Within DFT (PBEsol), a Bi-on-Se substitution (Bi(Se)) in GeSe2 (space group I-42d) (1 in 32) (remark: doubtful) is found to have a calculated widest gap near the Fermi level of 0.465 eV. Experimentally, undoped GeSe2 (amorphous) has an optical gap of 2.25 eV. A neutral As vacancy (V(As)) (site 1 of 3) in ordered InP0.25As0.75 (space group Pmn2_1) (32-atom cell) was studied in hybrid DFT (HSE06), where its calculated widest gap near the Fermi level equals 0.280 eV and its calculated gap between filled and empty levels equals 0.000 eV. Within DFT (r2SCAN), Cd3HgZn3S7 (space group R3m) is found to have a calculated widest gap near the Fermi level of 1.084 eV and a calculated gap between filled and empty levels of 1.084 eV. Within hybrid DFT (HSE06), a Bi-on-Te substitution (Bi(Te)) (next to 4 Cd) in ordered Cd0.5Zn0.5Se0.25Te0.75 (space group P-4m2) (1 in 12) (remark: doubtful) is found to have a calculated widest gap near the Fermi level of 0.554 eV and a net spin moment of the cell of 1 μB. An As-on-Mo substitution (As(Mo)) in ZrMo2O8 (space group P-3m1) (16.7% As) was studied in r2SCAN+D3(BJ), where its calculated widest gap near the Fermi level equals 3.506 eV and its calculated gap between filled and empty levels equals 0.000 eV. Within MVS, ordered Cd0.5Zn0.5Si0.5Ge0.5As2 (space group I-4) is found to have a calculated widest gap near the Fermi level of 1.774 eV and a calculated gap between filled and empty levels of 1.774 eV. CdHg2SeTe2 (space group Imm2) was studied in r2SCANh, where its calculated widest gap near the Fermi level equals 0.229 eV and its calculated gap between filled and empty levels equals 0.229 eV. Within r2SCANh, Ag3SbS2Se2 (space group C2) (remark: doubtful) is found to have a calculated widest gap near the Fermi level of 0.821 eV. Within HLE17, a Sb-on-S substitution (Sb(S)) in monoclinic AgCNS (1 in 8) is found to have a calculated widest gap near the Fermi level of 2.166 eV and a calculated gap between filled and empty levels of 0.570 eV. Measurements on AgCNS (C2/c) find a band gap of 3.4 eV (powder, nanostructure, diffuse reflectance). A Se-on-O substitution (Se(O)) (site 4 of 4) in orthorhombic CaGe2O5 (1 in 20) was studied in hybrid DFT (HSE06), where its calculated widest gap near the Fermi level equals 2.628 eV and its calculated gap between filled and empty levels equals 2.628 eV. Within hybrid DFT (HSE06), Mg2AgInSe4 (space group Cm) is found to have a calculated widest gap near the Fermi level of 1.154 eV and a calculated gap between filled and empty levels of 1.154 eV. Within MVS, Hf substituting for Mg in MgC2 (space group P42/mnm) (1 in 16) is found to have a calculated widest gap near the Fermi level of 2.184 eV and a calculated gap between filled and empty levels of 0.325 eV. A neutral Pb vacancy (V(Pb)) (site 2 of 3) in Pb3CdSnS5 (space group Cm) (30-atom cell) was studied in AK13, where its calculated widest gap near the Fermi level equals 1.054 eV and its calculated gap between filled and empty levels equals 1.054 eV. A Zn-on-Cd substitution (Zn(Cd)) in ordered Cd0.5Hg0.5S (space group I-42d) (1 in 8) was studied in hybrid DFT (HSE06), where its calculated widest gap near the Fermi level equals 1.286 eV and its calculated gap between filled and empty levels equals 1.286 eV. Within hybrid DFT (HSE06), a neutral O self-interstitial (O(i)) in LaVO4 (space group I4_1/a) (48-atom cell) is found to have a calculated widest gap near the Fermi level of 4.390 eV and a calculated gap between filled and empty levels of 4.390 eV. When undoped LaVO4 (monoclinic monazite, P21/c) is measured, the band gap is 3.4 eV (powder, 300 K, diffuse reflectance). Within hybrid DFT (HSE06), a neutral Cs vacancy (V(Cs)) in Cs2CuAuCl2Br4 (space group I4/mmm) (30-atom cell) is found to have a calculated widest gap near the Fermi level of 1.675 eV, a calculated gap between filled and empty levels of 0.000 eV and a largest spin moment on one atom of 0.397 μB. Within hybrid DFT (HSE06), Na2MgSnSe4 (space group I-4) (remark: doubtful: it relaxed to a cell whose proportions differ from the given one's by over 8%) is found to have a calculated widest gap near the Fermi level of 2.766 eV and a calculated gap between filled and empty levels of 2.766 eV. MgB4 (space group Pnma) was studied in M06-2X, where its calculated widest gap near the Fermi level equals 2.454 eV and its calculated gap between filled and empty levels equals 2.454 eV. Sc substituting for Zn in ZnTe (space group F-43m) (1 in 16) was studied in DFT (r2SCAN) (remark: doubtful: the moment doesn't fit the electron count, so bands are partly filled on this k-mesh), where its calculated widest gap near the Fermi level equals 1.831 eV and its calculated gap between filled and empty levels equals 0.000 eV. Experimentally, undoped ZnTe (F-43m) has a band gap of 2.26 eV (bulk). Within hybrid DFT (HSE06), InGa7P2As6 (space group Cmm2) is found to have a calculated widest gap near the Fermi level of 1.455 eV and a calculated gap between filled and empty levels of 1.455 eV. Within DFT (PBEsol), a Cd-on-Hg substitution (Cd(Hg)) in Mg2HgSe3 (space group Cc) (1 in 6) is found to have a calculated widest gap near the Fermi level of 1.286 eV and a calculated gap between filled and empty levels of 1.286 eV. Within hybrid DFT (HSE06), V substituting for Si in cubic CaSiO3 perovskite (space group Pm-3m) (1 in 8) (remark: doubtful) is found to have a calculated widest gap near the Fermi level of 2.822 eV. CdB2GeO6 (space group R-3) was studied in LAK, where its calculated widest gap near the Fermi level equals 4.497 eV and its calculated gap between filled and empty levels equals 4.497 eV. Na2PbCdCl6 (space group R3) was studied in r2SCANh, where its calculated widest gap near the Fermi level equals 4.622 eV and its calculated gap between filled and empty levels equals 4.622 eV. Within DFT (LDA), Tl2PbZrS4 (space group C2/c) is found to have a calculated widest gap near the Fermi level of 0.750 eV and a calculated gap between filled and empty levels of 0.750 eV. Within SOGGA, a neutral Mo vacancy (V(Mo)) in Sc2MoO6 (space group P4_2/mnm) (36-atom cell) (remark: doubtful: the moment doesn't fit the electron count, so bands are partly filled on this k-mesh) is found to have a calculated widest gap near the Fermi level of 1.215 eV and a calculated gap between filled and empty levels of 0.000 eV. Within DFT (PBEsol), a neutral S vacancy (site 2 of 3) in Cd2Zn4S3Se3 (space group Pm) (24-atom cell) is found to have a calculated widest gap near the Fermi level of 1.271 eV and a calculated gap between filled and empty levels of 1.271 eV. Within hybrid DFT (HSE06), HfTiO4 (space group Pnc2) is found to have a calculated widest gap near the Fermi level of 4.909 eV and a calculated gap between filled and empty levels of 4.909 eV. Experimentally, HfTiO4 (orthorhombic, Pbcn) has an optical gap of 3.42 eV (film, annealed, indirect allowed transition, XPS Hf:Ti 0.38:0.62, optical absorption). A Se-on-Te substitution (Se(Te)) (site 4 of 4) in ordered Hg0.25Zn0.75Te (space group P1) (1 in 16) was studied in PBEsol0, where its calculated widest gap near the Fermi level equals 2.028 eV and its calculated gap between filled and empty levels equals 2.028 eV. A Ca-on-Sc substitution (Ca(Sc)) in ordered Rb0.5K0.5ScS2 (space group P-6m2) (1 in 8) was studied in hybrid DFT (HSE06), where its calculated widest gap near the Fermi level equals 2.825 eV and its calculated gap between filled and empty levels equals 0.000 eV. Within rVV10+U, a W-on-vanadium substitution (W(V)) in tetragonal scheelite BiVO4 (1 in 4) is found to have a calculated widest gap near the Fermi level of 1.661 eV and a calculated gap between filled and empty levels of 0.000 eV. Within RS-DDH, a Ga-on-Cd substitution (Ga(Cd)) in AgCuCdSiTe4 (space group I-4) (1 in 5) (remark: doubtful: the k-mesh, or the interpolation on it, may be too coarse) is found to have a calculated widest gap near the Fermi level of 0.287 eV, a net spin moment of the cell of 1 μB and a largest spin moment on one atom of 0.083 μB.